Compound, Space group, System, Functional, Remark, Result, expt.
NiMn, R-3m, -, WC, -, net spin moment 0.0 μ_B/atom, -
orthorhombic TaSbO5, Pmc2_1, -, DFT-PBE, -, ΔE_f -1.9 eV per atom, -
rhombohedral CuRh3WTa, R3m, -, DFT (r2SCAN), doubtful: it includes the strain energy of another functional's geometry, ΔE_f 0.0 eV per atom, -
orthorhombic PbLi2O2, P2_12_12_1, -, HSE06@PBE, -, calculated E_g 2.9 eV, -
orthorhombic SnZnLa, Ima2, +0.8% uniaxial deformation along [010], revPBE, -, calculated E_g 0.0 eV, -
orthorhombic lead zirconate, Amm2, -, DFT-PBE, -, electron effective mass m* 0.36 m_e, -
Ge5SiN8, R-3m, -3.6% uniaxial strain along [1-100], DFT (r2SCAN), -, uniaxial normal stress (compression negative) -18.41 GPa, -
tetragonal MoReO6, P42_12, -, DFT-PBEsol, -, atomic volume 13 Å³ per atom, -
rhombohedral WAlN2, R-3m, -, PET-MAD-S 1.6 (machine-learned potential), -, K_0 329 GPa, -
L10 PdMn, P4/mmm, -, DFT-PBE, -, atomic volume 15 Å³ per atom, volume = 14.84 Å³/atom (diffraction)
rhombohedral CrY2CaO6, R-3, -, revPBE, -, net spin moment 0.2 μ_B/atom, -
orthorhombic MoTeO6, Pmn2_1, ε_biax = -1.5% in the (010) plane, DFT-PBE, -, calculated E_g 0.0 eV, -